beta-bismuth monoiodide (C2/m), +1% biaxial strain parallel to (100), zero out-of-plane strain
functional: optB88-vdW
computed band gap: 0.5 eV
expt.: unstrained BiI (C2/m): band gap = 0.09 eV (ARPES)

tetragonal Ga₅CoTb (P4/mmm), under biaxial strain of +2.4% in the (100) plane
functional: PET-OMat-S (machine-learned potential)
energy relative to the unstrained cell: 11.06 meV/atom
mean in-plane stress, positive in tension: 3.920 GPa

wurtzite aluminum antimonide, +1% biaxial strain parallel to (112̄0), zero out-of-plane strain
functional: DFT-HSE06
computed band gap: 1.4 eV
expt.: unstrained AlSb (cubic, F-43m): band gap = 1.62 eV (298 K)

trigonal Ge₂Y₂O₅ (P3̄m1)
functional: r²SCAN+rVV10
density: 5.120 g/cm³
mean distance to the nearest neighbour: 2.285 Å
lattice constant a: 3.463 Å
lattice constant c: 12.59 Å
mean distance from the Y site to its 3 nearest neighbours: 2.138 Å

trigonal MoHfCN (P3m1)
functional: MACE-MPA-0 (machine-learned potential)
bulk modulus: 259 GPa

tetragonal Al₅CuW₂ (P4/mmm), under biaxial strain of -0.8% in the (110) plane
functional: SCAN
remark: doubtful
density of states within about 0.2 eV of the Fermi level: 0.094 states/eV per atom

FeCo3 (Cmmm), +2.4% biaxial strain in the (001) plane, other dimensions held
functional: revTPSS
density of states within about 0.2 eV of the Fermi level: 0.895 states/eV per atom
mean Fermi velocity: 3.289 10⁵ m/s
spin polarisation near the Fermi level: -66.85 %
largest spin moment on one atom: 2.580 μB

cubic tellurium (Pm3̄m)
functional: DFT-PBEsol
volume: 31 Å³/atom
expt.: Te (P3121): volume = 33.94 Å³/atom (diffraction)

CdZn9 (Amm2), -1.5% biaxial strain in the (001) plane
functional: WC
computed band gap: 0.0 eV

rutile SnO2 (P42/mnm), +1.5% uniaxial strain along [100], other dimensions held
functional: SevenNet-l3i5 (machine-learned potential)
energy relative to the unstrained cell: 1.825 meV/atom
uniaxial stress, positive in tension: 3.057 GPa

orthorhombic Mn₃FeAg₂O₈ (Pmc2₁)
functional: PBE+U
volume: 11 Å³/atom

trigonal Al₃P₂As (P3m1), strained +3.38% in shear between [112̄0] and [11̄00]
functional: DFT-PBE
computed smallest direct gap: 2.256 eV